Computed values

With r²SCAN+rVV10, we obtain for Bi4Se2S (R-3m, #166) (at 4.5 GPa) a V/N of 27.3 Å³/atom.
With SevenNet-0 (machine-learned potential), we obtain for CaLaAuCu (Amm2, #38) a V/N of 25.8 Å³/atom.
In experiments on ZnO (P63mc), the volume is 11.90 Å³/atom (293 K, diffraction). Calculations on rock salt zinc oxide with r2SCAN meta-GGA yield a V/N of 9.8 Å³/atom.
Calculations on In2PBi (P3m1, #156) with MACE-MPA-0 (machine-learned potential) yield a V/N of 32.5 Å³/atom.
With r²SCAN+D3(BJ), we obtain for boron monoselenide (R-3m, #166) (remark: doubtful: the cell may not be fully relaxed) a V/N of 16.1 Å³/atom.
With GFN1-xTB (tight binding), we obtain for CTiV (P3m1, #156) (3 + 3 superlattice) a V/N of 11.4 Å³/atom.
As measured, unstrained SnTe (Fm-3m) has a volume of 31.55 Å³/atom (diffraction). Calculations on tin telluride (Pnma, #62) (-3% biaxial strain in the (100) plane) with r²SCAN+rVV10 yield a V/N of 30.6 Å³/atom.
Experiment gives GaN (P63mc) a volume of 11.52 Å³/atom (diffraction). With GFN1-xTB (tight binding), we obtain for wurtzite GaN (P63mc) a V/N of 13.0 Å³/atom.
Calculations on MgZn3Se3Te (P3m1, #156) (+1% biaxial strain in the (11-20) plane) with PET-OMAD-S (machine-learned potential) yield a V/N of 25.0 Å³/atom.
Calculations on SrGa3Al4 (P4/mmm, #123) with HSE12 yield a V/N of 20.4 Å³/atom.
With HSE06 hybrid DFT, we obtain for Ta2Pb (I4/mmm, #139) (-3.6% biaxial strain in the (110) plane) a V/N of 18.7 Å³/atom.
With r2SCAN meta-GGA, we obtain for Sr2Ga2Al2TeS7 (Cm) a V/N of 25.0 Å³/atom.
Calculations on ZrNi6Si4 (P-6m2, #187) with BEEF-vdW yield a V/N of 12.4 Å³/atom.
Calculations on Hf2Ir2BiSb (P-4m2, #115) with B3PW91 yield a V/N of 21.3 Å³/atom.
Calculations on Ni2AuSi (P4/mmm, #123) with WC yield a V/N of 12.4 Å³/atom.
With SOGGA11, we obtain for ordered Cd0.5Hg0.5S (Pmc2_1, #26) a V/N of 28.4 Å³/atom.
With rev-vdW-DF2, we obtain for Sr3Ca3GeS8 (R-3m, #166) a V/N of 26.0 Å³/atom.
With HSE06 hybrid DFT, we obtain for Cs3RbTe2 (P-4m2) (+1.5% biaxial strain in the (001) plane) a V/N of 59.1 Å³/atom.
In experiments on NbIr (P4/mmm), the volume is 15.67 Å³/atom (diffraction). Calculations on NbIr (Cmcm, #63) with DFT (PBEsol) yield a V/N of 16.0 Å³/atom.
With DFT (PBEsol), we obtain for V4GaC2As (P-6m2) a V/N of 11.6 Å³/atom.
With r2SCAN meta-GGA, we obtain for Hf2GaC (P6_3/mmc, #194) a V/N of 16.2 Å³/atom.
Calculations on PbCaO2 (Pnma, #62) (at 8 GPa) with r²SCAN+SOC yield a V/N of 15.5 Å³/atom.
With PET-OMat-S (machine-learned potential), we obtain for CuHg2GaTe2SeS (P1, #1) a V/N of 28.3 Å³/atom.
With PBEsol+D3(BJ), we obtain for ordered GaP0.75As0.25 (P-43m, #215) a V/N of 20.7 Å³/atom.
Calculations on Pt2InZn (Pmmm, #47) with DFT (PBEsol) yield a V/N of 15.6 Å³/atom.
With optB86b-vdW, we obtain for Ga3AlNAs3 (Pm) (+0.5% biaxial strain in the (001) plane) a V/N of 19.6 Å³/atom.
Calculations on Al3GaN2P2 (Cmm2, #35) with HSE06 hybrid DFT yield a V/N of 14.9 Å³/atom.
With DFT (PBEsol), we obtain for In4Ga2Sb5As (P3m1) a V/N of 31.5 Å³/atom.
Calculations on B1 gallium antimonide with HISS yield a V/N of 23.3 Å³/atom.
As measured, InAs (F-43m) has a volume of 27.79 Å³/atom (diffraction). With optB88-vdW, we obtain for rock-salt InAs (Fm-3m) a V/N of 24.4 Å³/atom.
With r2SCAN meta-GGA, we obtain for ordered Si0.25Ge0.75O2 (P1, #1) a V/N of 15.9 Å³/atom.
With rVV10, we obtain for CaAgSeCl (R-3m) (+3% biaxial strain in the (0001) plane) a V/N of 24.8 Å³/atom.